{"compound": "ordered CdS₀.₈Se₀.₂", "space_group": "Cm", "method": "optB88-vdW", "remark": "doubtful: it includes the strain energy of another functional's geometry", "formation energy [eV/atom]": -0.7}
{"compound": "LaHfPd2Ga2", "space_group": "P-3m1", "method": "DFT-LDA", "density of states within about 0.2 eV of the Fermi level [states/eV per atom]": 0.864}
{"compound": "Ge3 Pb2 Se1 Te4", "space_group": "Imm2", "method": "DFT-LDA", "electron effective mass [m_e]": 0.17}
{"compound": "Al1 Ga3 N3 Sb1", "space_group": "Pm", "method": "HSE06 hybrid DFT", "volume [Å³/atom]": 16}
{"compound": "Au2 Cd1 Sn1", "space_group": "Pm", "system": "at the lattice parameters of MgAu₂Sn", "method": "HSE06 hybrid DFT", "density of states within about 0.2 eV of the Fermi level [states/eV per atom]": 0.268, "mean Fermi velocity [10⁵ m/s]": 10.35}
{"compound": "Li3Sb", "space_group": "Fm-3m", "observed": "Li3Sb (Fm-3m): smallest direct gap 3.1 eV (film, optical)", "method": "evGW0@PBEsol", "computed smallest direct gap [eV]": 3.225}
{"compound": "ordered Al₀.₂₅Ga₀.₇₅N", "space_group": "I4̄2m", "observed": "Al0.25Ga0.75N (alloy, P63mc): band gap 3.95 eV (film, 106 nm, 300 K, spectroscopic ellipsometry)", "method": "HSE12", "computed band gap [eV]": 4.0}
{"compound": "C1 In1 Lu1 Ti2", "space_group": "P4/mmm", "system": "at the lattice parameters of ScTi₂InC", "method": "WC", "computed band gap [eV]": 0.0}
{"compound": "ordered In₀.₄Al₀.₆Sb", "space_group": "I4̄m2", "method": "HSE06 hybrid DFT", "computed smallest direct gap [eV]": 1.359}
{"compound": "CuPt-ordered In₀.₅Al₀.₅P", "system": "biaxially strained by -1% in the (0001) plane", "method": "DFT (PBEsol)", "lowest optical phonon at the zone centre (negative if imaginary) [cm⁻¹]": 74.50, "mean lattice thermal conductivity at 300 K [W/(m K)]": 36.00, "lattice thermal conductivity across the c axis at 300 K [W/(m K)]": 39.97, "lattice thermal conductivity along the c axis at 300 K [W/(m K)]": 28.06, "mean lattice thermal conductivity at 300 K with a single isotope of each element [W/(m K)]": 36.13}
{"compound": "KZn2BO3Br2", "space_group": "R32", "method": "HSE06 hybrid DFT", "electron effective mass [m_e]": 0.43}
{"compound": "Cu2 Li1 Si1", "space_group": "Fm3̄m", "method": "DFT (PBEsol)", "density of states within about 0.2 eV of the Fermi level [states/eV per atom]": 0.221, "mean Fermi velocity [10⁵ m/s]": 10.71, "Drude plasma energy (mean over directions) [eV]": 7.695, "resistivity times mean free path, ρλ (mean over directions) [10⁻¹⁶ Ω m²]": 9.045}
{"compound": "cadmium(II) selenide", "space_group": "P4₂/mnm", "system": "+3.6% [110]/[001] shear strain", "observed": "unstrained CdSe (P63mc): band gap 1.8 eV (295 K)", "method": "optB88-vdW", "computed band gap [eV]": 0.5}
{"compound": "Lu4 O9 Sr3", "space_group": "R3", "method": "BLYP", "computed smallest direct gap [eV]": 3.587}
{"compound": "L10 CoPt", "space_group": "P4/mmm", "system": "-2% uniaxial strain along [001]", "observed": "unstrained CoPt (P4/mmm): volume 13.34 Å³/atom (diffraction)", "method": "r2SCAN meta-GGA", "volume [Å³/atom]": 13}
{"compound": "Al1 Sc1 Zr2", "space_group": "P4/mmm", "method": "HSE12", "elastic constant C33 [GPa]": 133.4, "elastic constant C44 [GPa]": 59.30, "Poisson's ratio (Hill average)": 0.304, "longitudinal speed of sound in a polycrystal [km/s]": 5.357, "transverse speed of sound in a polycrystal [km/s]": 2.845, "elastic Debye temperature [K]": 343.0}